compound, symmetry, theory, remark, atomic volume [Å3/atom], measured
TaCl3 (tantalum(III) chloride), C2/m, BLYP, it relaxed far from the starting structure, 43.7, TaCl3 (Fd-3m): volume 41.17 Å³/atom (diffraction)